DFT results

Crystal	Symmetry	Case	Method	Remark	Result	experimental value
ordered AlSe0.75S0.25	P3m1	+0.5% uniaxial deformation along [11-20]	PET-OMAD-S+D3(BJ) (machine-learned potential)	-	average volume per atom 22.7 Å^3/atom	-
K3InCl6	Fm-3m	at p = 1.5 GPa	r2SCAN meta-GGA	doubtful	hole conductivity effective mass (directional harmonic mean) 1.947 m₀	-
Hg3SeTe2	P3m1	-	PET-OMAD-S (machine-learned potential)	-	formation enthalpy -0.15 eV atom⁻¹	-
Pb2LaNbO6	Pmm2	-1% uniaxial strain along [001]	MACE-MPA-0 (machine-learned potential)	-	average volume per atom 18.1 Å^3/atom	-
SnO2	Fd-3m	-	DFT-LDA	-	average volume per atom 28.3 Å^3/atom	SnO2 (P42/mnm): volume 11.92 Å³/atom (diffraction)
LiLa2Ni2	P4/mbm	-	GGA-PBE	-	lattice parameter a 7.587 angstrom; lattice constant c 3.861 angstrom	-
Zr3GeO8	I-42m	+0.8% (001) biaxial strain	HSE06@PBE	-	calculated band gap 5.97 eV	-
InBP2	P-4m2	-	PET-OMat-S (machine-learned potential)	-	average volume per atom 18.0 Å^3/atom	-